Computed values

At the GW (G₀W₀@r2SCAN) level, Li7O2N in P63/mmc (start: r²SCAN) shows a computed band gap Eg of 4.7 eV.
According to r²SCAN, NaGeH₃ (sodium germyl) in No. 160 has a computed band gap Eg of 2.7 eV.
At the HSE06 level, HfAuAl in No. 216 shows a computed band gap Eg of 0.9 eV.
According to DD-r2SCANH with spin-orbit coupling, Cs₂O₂ (caesium peroxide) in No. 71 has a computed band gap Eg of 4.8 eV.
According to PBE, Rb₂Mn₅Te₆ in No. 22 has a computed band gap Eg of 0.8 eV.
At the r²SCAN level, NaCu₄As₂ in No. 164 shows a computed band gap Eg of 0.0 eV.
According to r²SCAN, RhVO4 in P2/c has a computed band gap Eg of 0.0 eV.
At the r²SCAN level, TmCd₂ in No. 191 (remark: 4f levels left out) shows a computed band gap Eg of 0.0 eV.
At the DD-r2SCANH level, alpha-aluminium oxide in No. 167 shows a computed band gap Eg of 10.5 eV. In the lab, it shows a band gap of 8.8 eV (α (sapphire)).
At the HSE06 level, BaCuScTe₃ in No. 63 shows a computed band gap Eg of 0.9 eV.
At the HSE06 level, Ba2LuPaO6 in I4/m shows a computed band gap Eg of 5.3 eV.
At the r2SCAN+D4 level, SiBr2 in P-1 shows a computed band gap Eg of 2.4 eV.
At the r2SCAN+rVV10 level, Ca₂RuO₃I in No. 63 shows a computed band gap Eg of 0.3 eV.
According to r2SCAN+U, CoSiF₆ (cobalt fluorosilicate) in No. 149 has a computed band gap Eg of 4.0 eV.
At the HSE06 level, NaAu₃Se₂ in No. 164 shows a computed band gap Eg of 1.3 eV.
At the HSE06 level, anti-litharge cuprous iodide shows a computed band gap Eg of 2.9 eV. Experimentally, CuI (F-43m) has a band gap of 2.95 eV.
At the HSE06 level, LuIr₃Te₆ in No. 148 shows a computed band gap Eg of 0.3 eV.
According to HSE06, CaAl₂Te₄ in No. 97 has a computed band gap Eg of 2.0 eV.
According to HSE06, arsenopyrite-type FeAsSe has a computed band gap Eg of 1.1 eV. Experimentally, FeAsSe (P21/c) has a band gap of 0.6 eV (arsenopyrite type, ceramic, thermal gap, from data at 600-900 K, resistivity versus temperature).
At the r2SCAN+rVV10 level, CsMg₃CdBi₃ in No. 25 shows a computed band gap Eg of 0.8 eV.
According to r²SCAN, CsAl(SO4)2 in P-3m1 has a computed band gap Eg of 6.4 eV.
According to HSE06, LiTiMnH₆ in No. 216 has a computed band gap Eg of 2.4 eV.
According to PBE, ZrO₂ (zirconium oxide) in No. 84 has a computed band gap Eg of 4.1 eV. As measured, ZrO2 (phase not stated) has a band gap of 5.8 eV (indirect).
According to r²SCAN, NpPt₂Ge₂ in No. 129 has a computed band gap Eg of 0.0 eV.